According to DFT-r2SCAN, Cs2SiSb2 [Ibam] has a volume of 44 Å³ per atom. At the DFT-r2SCAN level, MnFe2Ir [Amm2] shows a volume of 13 Å³ per atom. According to r²SCAN+rVV10, CoAgAs [Pm] has a volume of 15 Å³ per atom. According to r²SCAN+rVV10, Bi2ZnFe2O7 [P21] has a volume of 14 Å³ per atom. At the DFT-r2SCAN level, Ca3GeS2 [Cmcm] shows a volume of 24 Å³ per atom. According to r²SCAN+rVV10, Ag2ZnPtS4 [P1] has a volume of 19 Å³ per atom. At the r²SCAN+U level, CuNiCoFeO4 [P21/m] shows a volume of 10 Å³ per atom. At the DFT-r2SCAN level, KMnP [P63/mmc] shows a volume of 26 Å³ per atom. As measured, KMnP (P4/nmm) has a volume of 22.77 Å³/atom (diffraction).